First-principles data

breithauptite (nickel monoantimonide) (No. 194)
functional: DFT (r2SCAN)
volume per atom: 17.1 A^3/atom
measured: volume 17.28 Å³/atom (diffraction)

orthorhombic Nb$_2$Ga$_3$ (No. 43)
functional: DFT (r2SCAN)
volume per atom: 15.9 A^3/atom

tetragonal Cu$_2$MgO$_4$ (No. 141), spin-paired calculation
functional: r2SCAN+U
volume per atom: 11.2 A^3/atom

trigonal Ca$_2$YbO$_3$ (No. 164)
functional: DFT (r2SCAN)
volume per atom: 13.8 A^3/atom

rhombohedral Li$_2$Ta$_4$O$_{11}$ (No. 167)
functional: r2SCANh
volume per atom: 11.9 A^3/atom

monoclinic Lu$_2$Hf$_2$O$_7$ (lutetium hafnate) (No. 12)
functional: r2SCAN0
volume per atom: 15.5 A^3/atom

Ti2Ga3Al (I-4m2)
functional: DFT (r2SCAN)
volume per atom: 15.4 A^3/atom

tetragonal DyAuIn$_2$ (No. 139)
functional: DFT (r2SCAN)
volume per atom: 22.8 A^3/atom